buetschliite (K2Ca(CO3)2): calculated and measured properties

Density: expt.: 2.61 g/cm³ (bütschliite, X-ray density) | calculated: HSE06 2.56 g/cm³; r²SCAN+rVV10 2.69 g/cm³; r²SCANh 2.64 g/cm³; HSE06+D3 2.68 g/cm³; r2SCAN 2.63 g/cm³; rev-vdW-DF2 2.63 g/cm³; PBEsol 2.635 g/cm³; PBE 2.49 g/cm³
Highest zone-center phonon (calculated without LO-TO splitting): expt.: 1401 cm⁻¹ (Raman spectroscopy) | calculated: PBEsol 1419 cm⁻¹; HSE06 1471 cm⁻¹; PBE 1385 cm⁻¹; r2SCAN 1432 cm⁻¹
Volume: expt.: 13.80 Å³/atom (diffraction); 13.83 Å³/atom (diffraction); 13.76 Å³/atom (diffraction) | calculated: MS2 13.79 Å³/atom; LDA+U 12.83 Å³/atom; PBE0 14.01 Å³/atom; PBEsol 13.65 Å³/atom; PBE 14.43 Å³/atom; PET-OMAD-S (machine-learned potential) 13.63 Å³/atom; BLYP 14.87 Å³/atom; r2SCAN 13.68 Å³/atom; MACE-MPA-0 (machine-learned potential) 14.65 Å³/atom; r²SCAN+D4 13.54 Å³/atom; HSE06 14.03 Å³/atom; optB88-vdW 13.64 Å³/atom; LDA 12.77 Å³/atom; LAK 13.6 Å³/atom